DFT results

tetragonal PdCuAl4 [P4/mmm] was studied in vdW-DF, where its density of states within about 0.2 eV of the Fermi level equals 0.340 states/eV per atom. hexagonal Ca3Li3SbPAs [P-6] was studied in MACE-MPA-0 (machine-learned potential), where its formation energy equals -0.98 eV/atom. Within DFT (PBE), monoclinic CaMgNH [C2] is found to have a hole mass (harmonic mean over directions) of 1.176 m_e and an energy relative to the I-4m2 order of -79.87 meV/atom. Within DFT (PBE), shandite Ni3Sn2S2 is found to have a density of states within about 0.2 eV of the Fermi level of 0.499 states/eV per atom. Within DFT (PBEsol), 19H-SiC (+3% [0001] uniaxial strain) is found to have a lattice constant a of 3.073 Å, a lattice constant c of 49.31 Å, a density of 3.138 g/cm³, a mean distance to the nearest neighbour of 1.893 Å, a shortest distance from C to its first shell of neighbours of 1.892 Å and a longest distance from C to its first shell of neighbours of 1.939 Å. In the lab, unstrained SiC (19H, P3m1) shows a = 3.08, c = 47.85 Å. In the lab, unstrained SiC (phase not stated) shows a density of 3.21 g/cm³ (300 K). Within vdW-DF, β-Si3N4 [P63/m] (initialized in the P63/m phase) is found to have a volume of 10.9 Å³/atom. Measurements on it find a volume of 10.39 Å³/atom (200 K, diffraction). Within DFT (PBEsol), monoclinic ordered Ge0.25Si0.75O2 [C2/m] ((100) plane strained biaxially by +2%, remaining dimensions unchanged) is found to have a mean distance to the nearest neighbour of 1.804 Å, a shortest distance from O to its first shell of neighbours of 1.787 Å and a longest distance from O to its first shell of neighbours of 1.925 Å. Within PW91, hexagonal ordered MnSe0.5Te0.5 [P-6m2] (remark: doubtful) is found to have a density of states within about 0.2 eV of the Fermi level of 0.081 states/eV per atom. rhombohedral CoAgSi2As2 [R3m] was studied in DFT (PBEsol), where its formation energy equals 0.05 eV/atom. Within DFT (PBEsol), monoclinic Na6ZnTl2 [C2/m] is found to have a volume of 28.8 Å³/atom. PdTe2 [P-3m1] was studied in PW91, where its volume equals 25.1 Å³/atom. In experiments on it, the volume is 23.90 Å³/atom (113 K, diffraction). Within PET-OMat-S+D3(BJ) (machine-learned potential), monoclinic YInAlN3 [C2/m] is found to have a lowest optical phonon at the zone centre (negative if imaginary) of 108.0 cm⁻¹.